orthorhombic Sc6SbSe4 [Cmcm], (001) face by DFT (r2SCAN) → surface energy 0.80 J/m2
tetragonal In2GeSe [I-42d], (110) face by r2SCAN+rVV10 → ionization energy 4.98 eV
orthorhombic La2Ni [Pnma] by DFT (r2SCAN) → volume 27.0 Å³/atom
trigonal MnTi2S6 [P-3m1] by DFT (r2SCAN) → shear modulus 22 GPa, Young's modulus 53 GPa
orthorhombic Ta4BeB3 [Amm2], (104) face by DFT (r2SCAN) → surface energy 3.64 J/m2
tetragonal La2Pt [P4/mmm] by DFT (r2SCAN) → volume 34.4 Å³/atom
orthorhombic SmPtGe2 [Immm], (109) face by DFT (r2SCAN) → surface energy 1.15 J/m2
kotoite-type Cd3(BO3)2 by DFT (r2SCAN) → calculated band gap 2.11 eV
rhombohedral Cu3VTe3Se [R3m] by hybrid DFT (HSE06) → calculated least direct gap 1.47 eV
monoclinic Mn4As3 [C2/m], (312) face by DFT (r2SCAN) → surface energy 0.78 J/m2
rhombohedral TlY(BO3)2 [R-3], (01-12) face by DFT (r2SCAN) → surface energy 0.98 J/m2
orthorhombic AuGa [Pnma] by revTPSS → volume 17.1 Å³/atom; vs measured: volume = 17.14 Å³/atom (diffraction)
rhombohedral HfTaC2 [R-3m] by PBEsol+DMFT at 600 K with a fixed double counting, paramagnetic → paramagnet's gap by DMFT 0.0 eV, mass enhancement by DMFT 1.03, electronic heat capacity coefficient γ by DMFT, per formula unit 2.8 mJ/(mol K²), instantaneous local moment by DMFT 1.611 μB, lasting local moment by DMFT 0.03 μB
hexagonal Zr3Bi [P6_3/mmc], spin-unpolarized by DFT (r2SCAN) → volume 23.0 Å³/atom
hexagonal Zr5HgPb3 [P6_3/mcm], (11-22) face by DFT (r2SCAN) → work function 3.96 eV
PrCuGe2 [Cmcm], (110) surface by DFT (r2SCAN) → work function 3.04 eV
vacancy-ordered double perovskite Cs2TeCl6 by r2SCAN+rVV10 → volume 31.0 Å³/atom; vs measured: volume = 31.65 Å³/atom (diffraction)
orthorhombic MnFe5 [Amm2] by DFT (r2SCAN) → energy of formation 0.15 eV/atom
orthorhombic YAlS3 [Ama2] by r2SCAN+rVV10 → density 2.78 g/cm³, energy above competing phases 65 meV/atom, cohesive energy 5.26 eV/atom
tetragonal Zn2GeS4 [I-42m] by DFT (r2SCAN) → shear modulus 28 GPa, Young's modulus 69 GPa
hexagonal Hf3Nb2Ga3 [P6_3/mcm], (21-30) face by DFT (r2SCAN) → surface energy 2.35 J/m2
rhombohedral CsLaTe2 [R-3m] by r2SCAN+rVV10 → bulk modulus 28 GPa
tetragonal Li2HgSnSe4 [I-42m] by hybrid DFT (HSE06) → calculated band gap 1.75 eV; vs measured: Li2HgSnSe4 (Pmn21): band gap = 1.93 eV (single crystal)
monoclinic Pb3TiO5 [P2_1] by r2SCAN+rVV10 → net moment 0.00 μB/atom